Simulation summary

ordered Ga0.5In0.5As0.5Sb0.5 (space group Pmm2), +1% uniaxial strain along [010] | PET-OMat-S (machine-learned potential) | cell volume per atom 30.0 A^3/atom
ZnPbSSe (space group Pmm2) | PET-MAD-S 1.6 (machine-learned potential) | frequency of the lowest Γ-point optical mode (negative values denote imaginary frequencies) 43.09 cm-1
BP (space group P63/mmc) | rev-vdW-DF2 | E_form -0.02 eV per atom [expt.: BP (F-43m): formation enthalpy -115 kJ/mol (give or take 0.024, from β-rhombohedral boron and white phosphorus, at 298 K, by fluorine combustion calorimetry)]
MoNi (space group P4/mmm), -0.8% biaxial strain in the (001) plane | DFT-r2SCAN | frequency of the lowest Γ-point optical mode (negative values denote imaginary frequencies) 182.7 cm-1
Cu3Ni (space group Cmmm), at 1.5 GPa | SCAN | density of states N(E) averaged over approximately E_F ± 0.2 eV 0.483 states/eV per atom | mean carrier speed at the Fermi energy 5.781 10⁵ m/s
ordered Ge0.25Si0.75 (space group P3m1) | TPSS | electron effective mass 0.28 m_0
ordered Hf0.5Ti0.5O2 (space group I-4m2), +1.5% biaxial strain in the (001) plane | GLLB-SC | calculated band-gap energy 4.19 eV [expt.: Hf0.5Ti0.5O2 (orthorhombic, Pbcn): optical gap 3.42 eV (film, annealed, indirect allowed transition, XPS Hf:Ti 0.38:0.62, optical absorption)]
gamma-tellurium dioxide, -1.5% biaxial strain in the (001) plane | MACE-MPA-0 (machine-learned potential) | strain energy 1.172 meV per atom | half-trace of the in-plane stress tensor (compression negative) -0.746 GPa
SrEuO2 (space group P2/m), +1.2% uniaxial strain along [001] | DFT-PBE | density of states N(E) averaged over approximately E_F ± 0.4 eV 0.542 states/eV per atom | electron spin polarization in an energy window around E_F 81.63 % | maximum spin magnetic moment on a single atom 6.590 μ_B | strain energy 1.034 meV per atom | longitudinal stress in uniaxial tension (+) or compression (−) 1.664 GPa
titanium nitride | DFT (LDA) | cell volume per atom 9.1 A^3/atom [expt.: volume 9.49 Å³/atom (diffraction)]
ordered Mg0.5Zn0.5O (space group P-4m2) | optB88-vdW | cell volume per atom 12.2 A^3/atom
In2PCl (space group R-3m) | PET-OMAD-S (machine-learned potential) | bulk elastic modulus 48 GPa
ZnLa (space group Pm-3m) | DFT-PBE | E_form -0.31 eV per atom [expt.: formation enthalpy -59.99 kJ/mol (powder, 298 K, solution calorimetry in liquid tin)]
MnCdSeTe (space group Cm), -1% biaxial strain in the (001) plane | DFT-PBEsol | cell volume per atom 28.8 A^3/atom
wurtzite cadmium sulfide (space group P63mc) | DFT-PBEsol (remark: without LO-TO splitting) | highest phonon wavenumber at q = 0 (without LO–TO splitting) 296 cm-1 [expt.: CdS (F-43m): highest zone-centre phonon 246 cm⁻¹ (film, 4.1 nm, 100 K, in situ resonant Raman)]
ordered TiS1.5Te0.25Se0.25 (space group Pm) | r2SCAN+rVV10 | calculated band-gap energy 0.00 eV